DFT results

crystal; space group; method; volume [Å³ per atom]; experimental value
dinickel boride; I4/mcm, #140; r²SCAN; 8.5; volume 8.82 Å³/atom (diffraction)
TiSi2O6; C222, #21; GGA-PBE; 16.0; -
SnHfSiGeO8; Cmm2, #35; GGA-PBEsol; 10.4; -
InGa3P2As2; Pm; r²SCAN; 22.8; -
PbSbAsO6; P312, #149; MACE-MPA-0 (machine-learned potential); 14.3; -
TiHf4Se10; C2/m, #12; PBE+D3(BJ); 23.5; -
ZnCdTe2; P3m1, #156; GGA-PBE; 32.9; -
ZnPdSrSi2; I-4m2, #119; PET-OMat-S (machine-learned potential); 18.8; -